DFT results

1. ordered AlAs₀.₅Sb₀.₅ (P4̄m2): PBE bulk modulus 57 GPa
2. MgAg (R3̄m): EAM (force field) (remark: doubtful: it relaxed to a cell whose proportions differ from the given one's by over 8%) bulk modulus 64 GPa [experimental value: MgAg (beta', Pm-3m): bulk modulus = 66.2 GPa (single crystal, 250 K, from single-crystal elastic constants)]
3. InGa₂Al₂Sb₅ (R3m): PET-MAD-S 1.6 (machine-learned potential) bulk modulus 48 GPa
4. SrMnO₃ (strontium manganese trioxide) (Pm3̄m): SevenNet-l3i5 (machine-learned potential) (remark: not the ground state) bulk modulus 94 GPa [experimental value: SrMnO3 (4-layer polytype, P63/mmc): bulk modulus = 115.6 GPa (powder, synchrotron XRD in diamond anvil cell)]
5. ScLuAlInO₆ (R3): SevenNet-0 (machine-learned potential) bulk modulus 131 GPa
6. Ga₃AsSb₂ (I4̄m2): LDA bulk modulus 60 GPa
7. ordered In₀.₂₅Ga₀.₇₅Te (P3m1): PET-OMat-S+D3(BJ) (machine-learned potential) bulk modulus 28 GPa
8. ordered Hg₀.₅Zn₀.₅Se (P3m1): PBEsol bulk modulus 56 GPa
9. HfZrW₂Mo₂ (Imm2): PET-OMAD-S (machine-learned potential) bulk modulus 197 GPa
10. MnFe₂ (C2/m): MEAM (force field) (remark: doubtful) bulk modulus 160 GPa
11. InBNP (P3m1): PBE bulk modulus 125 GPa
12. SrCaSn₂O₆ (P4/mmm): SevenNet-0 (machine-learned potential) bulk modulus 143 GPa